When Zn18W17MoN36 in P-6m2 is calculated with DFT-r2SCAN, the volume is 9.8 Å³/atom.

When BaMg8Zn4 in I4/mmm is calculated with DFT-r2SCAN, the volume is 21.3 Å³/atom.

We ran DFT-r2SCAN on Mg2NiNb2O8 in C2/c and found that its volume is 10.9 Å³/atom.

We ran r2SCAN+rVV10 on Hf2Bi in I4/mmm and found that its volume is 22.9 Å³/atom.

We ran DFT-HSE06 on Ca11Si9As16 in P1 and found that its volume is 23.6 Å³/atom.

We ran vdW-DF3-opt2 on Y2ThC2 in P-3m1 and found that its volume is 21.5 Å³/atom.

We ran DFT-r2SCAN on ScHfGaGe3 in Amm2 and found that its volume is 17.9 Å³/atom.

We ran DFT-r2SCAN on ordered Mg0.2Cd0.8O in P3m1 and found that its volume is 15.4 Å³/atom.

When AgZr7O16 in P1 is calculated with DFT-r2SCAN, the volume is 11.4 Å³/atom.

We ran r2SCAN+rVV10 on GeSb4Se7 in P-3m1 and found that its volume is 26.3 Å³/atom.

Experimentally, Cu2MgSiSe4 (Pmn21) has a volume of 21.98 Å³/atom (293 K, diffraction). We ran HSEsol on wurtzite-stannite Cu2MgSiSe4 and found that its volume is 21.6 Å³/atom.

Experiment gives Zr3Ni3Sb4 (I-43d) a volume of 18.60 Å³/atom (295 K, diffraction). When Zr3Ni3Sb4 in I-43d is calculated with r2SCANh, the volume is 18.6 Å³/atom.